Q: What does AM05 give for CuSSb [Pmn21]?
A: The DOS within ~0.2 eV of E_F is 0.340 states/eV per atom.

Q: What does DFT (PBEsol) give for V5WC3 (vanadium tungsten carbide) [P3m1]?
A: The E_form is -0.48 eV per atom.

Q: What does DFT (PBEsol) give for Ba4Ge3HfO12 [P4/mmm] (remark: doubtful)?
A: The ε(0) is 33.4.

Q: What does N12 give for MgCl2 (magnesium chloride) [I-42d] (remark: doubtful: it relaxed to a cell whose proportions differ from the given one's by over 8%; without LO-TO splitting)?
A: The highest optical phonon frequency at Γ is 353 1/cm.

Task: estimate the HSE06 hybrid DFT result for CuScW2O8 [C2/c].
Answer: highest Γ-point phonon frequency of the simulation cell 925.8 1/cm

Q: What does HSE06 hybrid DFT give for MgZn2O3 (magnesium zinc oxide) [I-4m2] (biaxial ε_∥ = +2%, (001) plane)?
A: The computed minimum direct band gap is 3.127 eV.
Experiment gives MgZn2O3 (alloy, P63mc) a band gap of 3.99 eV (film, optical transmission).

Q: What does r²SCAN+rVV10 give for BiGeTe3 [P-31m]?
A: The computed E_g is 0.52 eV.

Q: What does r²SCAN+D4+SOC give for intermetallic Zn4Al [Cmmm] (at the lattice parameters of Au4Al)?
A: The DOS within ~0.2 eV of E_F is 0.293 states/eV per atom.

Q: What does r²SCAN+SOC give for As2In7P5 [R3m] (remark: doubtful: it includes the strain energy of another functional's geometry)?
A: The E_form is -0.38 eV per atom.

Task: estimate the HSE03+SOC result for CdCu2GeSeTe3 [Cm] (biaxial ε_∥ = -0.75%, (001) plane).
Answer: computed E_g 0.34 eV

Q: What does HSE06 hybrid DFT give for CdHgZn2Se4 (cadmium mercury zinc selenide) [Cm] (+2% strain along the [100] axis, no transverse cell relaxation) (remark: without LO-TO splitting)?
A: The highest optical phonon frequency at Γ is 200 1/cm.

Task: estimate the DFT-LDA result for I [P2/c] (biaxial ε_∥ = +2%, (001) plane) (remark: without LO-TO splitting).
Answer: highest optical phonon frequency at Γ 153 1/cm
In experiments on unstrained I (Cmce), the highest zone-centre phonon is 189.7 cm⁻¹ (Raman spectroscopy).

Q: What does MACE-MPA-0 (machine-learned potential) give for BaCa4Bi2O2 (barium calcium bismuth oxide) [Pmm2] (remark: doubtful: the cell and its end members may not have kept one structure)?
A: The mixing energy relative to Ba5Bi2O2 and Ca5Bi2O2 in the P4/mmm structure is 44.23 meV per atom.

Task: estimate the SevenNet-l3i5 (machine-learned potential) result for AsHf4N2Sb [P-6m2] (remark: doubtful: it relaxed to a cell whose proportions differ from the given one's by over 8%).
Answer: minimum optical phonon frequency ω_min at the Γ point (imaginary modes negative) 44.73 1/cm

Q: What does MACE-MPA-0 (machine-learned potential) give for ScZrCuZn [P4mm]?
A: The elastic stiffness c44 is 56.89 GPa, the Poisson's ratio ν_H in the Hill approximation is 0.293, the longitudinal sound speed in the polycrystalline material is 4.743 km/s, the S-wave velocity of the polycrystalline material is 2.564 km/s and the Debye temperature derived from elastic moduli is 325.8 K.

Q: What does BLYP give for AlVO4 (aluminum vanadium oxide) [F-43m]?
A: The atomic volume is 21.9 Å³ per atom.